Within PBEsol, CdN6 (C2) (remark: doubtful) is found to have a hole effective mass mh* harmonically averaged over directions of 2.799 m_e. Within CHGNet 0.3.0 (machine-learned potential), tetragonal Fe5NiGa2 (I4/mmm) (-3% (100) biaxial strain) is found to have an atomic volume of 11.5 Å³/atom. trigonal CsKPbF6 (P3m1) (-3% (0001) biaxial strain) was studied in HSE06, where its calculated band gap Eg equals 5.67 eV. Within SOGGA11, tetragonal Sr4BaS5 (I4/mmm) is found to have a conduction-band effective mass of 0.46 m_e. Lu2IClBr4 (P1) was studied in optB88-vdW (remark: doubtful: it includes the strain energy of another functional's geometry), where its ΔEf equals -2.15 eV atom⁻¹. Within PBEsol, Na2LaScTe4 (P2/m) is found to have a calculated band gap Eg of 0.93 eV. Within PET-OMAD-S (machine-learned potential), cubic Sr6ZrSe8 (Fm-3m) is found to have a longitudinal sound speed in the polycrystalline material of 4.274 km/s, a polycrystalline transverse sound velocity of 2.582 km/s and an elastic Debye temperature θD of 271.7 K. monoclinic BiIn2LaTe6 (Cm) was studied in optB88-vdW (remark: doubtful: it includes the strain energy of another functional's geometry), where its ΔEf equals -0.53 eV atom⁻¹. Within PBEsol, tetragonal Ba2OTe (P4/nmm) is found to have a GH of 16.76 GPa, a Young's modulus (Voigt–Reuss–Hill average) of 44.03 GPa, an elastic constant C11 of 63.41 GPa, an elastic constant C12 of 46.96 GPa and an elastic constant C13 of 14.98 GPa. Within r2SCAN, Ag2InAlSe4 (I-4) (remark: doubtful) is found to have a c-axis κ_lat at 300 K of 0.744 W/(m K). Within PBEsol+DMFT, cubic NbAlCo4 (F-43m) is found to have a largest local d moment surviving at long times in the paramagnet of 0.243 μ_B, a maximum instantaneous local moment of a d shell of 1.743 μ_B and a quasiparticle mass renormalization of 1.460. Within r2SCAN+SOC, monoclinic In2Al2N3As (Pm) (-3% (001) biaxial strain) is found to have an atomic volume of 14.8 Å³/atom. Within r2SCAN+rVV10, trigonal NbReSe2Te2 (P3m1) (remark: doubtful: two programs disagree under rVV10) is found to have a density of states N(E) averaged over approximately EF ± 0.2 eV of 0.515 states/eV per atom and a maximum spin magnetic moment on a single atom of 0.647 μ_B. Within PBEsol, ReNbB2 (Amm2) is found to have a ΔEf of -0.53 eV atom⁻¹. tetragonal RuCuSn (P4/nmm) was studied in r2SCAN (remark: without LO-TO splitting), where its ω_max(Γ) equals 213 cm^-1. orthorhombic La2Ni2Al (Immm) was studied in MS-B86bl, where its ΔEf equals -0.41 eV atom⁻¹. orthorhombic Ba2HfTiRh2Sb4 (C222) was studied in mBEEF, where its atomic volume equals 26.4 Å³/atom. tetragonal TaCo2Al (P4/mmm) was studied in r2SCAN, where its bulk modulus B0 equals 218 GPa. Within r2SCAN, Si7C (Pmm2) (+1.2% uniaxial strain along [010]) is found to have a softest optical mode frequency at q = 0 (negative if unstable) of 141.4 cm^-1. Ca4S3Se (P4/mmm) (at 1.5 GPa) was studied in PBEsol, where its calculated Eg^dir equals 1.962 eV. Within PBEsol, monoclinic Li2In2SeS3 (C2) is found to have a ΔEf of -0.93 eV atom⁻¹. Within PBEsol, KScS2 (P-3m1) is found to have a bulk modulus B0 of 52 GPa. Within PBEsol, tetragonal TaAl2W3 (P4/mmm) is found to have a density of states N(E) averaged over approximately EF ± 0.2 eV of 0.678 states/eV per atom, a GH of 92.41 GPa, a Young's modulus (Voigt–Reuss–Hill average) of 243.6 GPa, an elastic constant C11 of 284.2 GPa, an elastic constant C12 of 202.9 GPa and an elastic constant C13 of 158.2 GPa. tetragonal Cu2ZnBr4 (I-42m) was studied in HSE06, where its calculated Eg^dir equals 2.883 eV. monoclinic Al4GeO8 (C2/m) (uniaxial strain ε = -2% along [100]) was studied in r2SCAN, where its atomic volume equals 9.8 Å³/atom. InB3As2Sb2 (C2) was studied in r2SCAN, where its atomic volume equals 19.1 Å³/atom. zinc-blende indium(III) antimonide was studied in PBEsol, where its atomic volume equals 34.6 Å³/atom. Experimentally, InSb (F-43m) has a volume of 34.12 Å³/atom (diffraction). orthorhombic Mg2Zn2SSe3 (Pmm2) was studied in r2SCAN, where its highest zone-center phonon frequency of the computed cell equals 347.9 cm^-1. Within r2SCAN+D4, rhombohedral CdZn4Te5 (R3m) is found to have a calculated Eg^dir of 1.435 eV. Within r2SCAN, orthorhombic TaMo5 (Cmmm) is found to have an electron-phonon resistivity at 300 K of 6.2 micro-ohm cm. Within LDA, rhombohedral Zr3BN (R32) (with the lattice vectors of Zr3CN) is found to have a density of states N(E) averaged over approximately EF ± 0.2 eV of 0.541 states/eV per atom. BaCaMg (I4mm) was studied in PET-OMAD-S (machine-learned potential), where its atomic volume equals 39.5 Å³/atom.